Simulation summary

| crystal | symmetry | method | volume [Å³/atom] | experimental value |
|---|---|---|---|---|
| Pt2CuGa | Pmmm | HISS+SOC | 13.8 | - |
| AuSn | Fm-3m | DFT-r2SCAN | 23.0 | AuSn (P63/mmc): volume 22.35 Å³/atom (diffraction) |
| CaInSnH | P3m1 | DFT-PBEsol | 22.1 | - |
| AgGeNO | Pmc21 | MACE-MPA-0 (machine-learned potential) | 15.7 | - |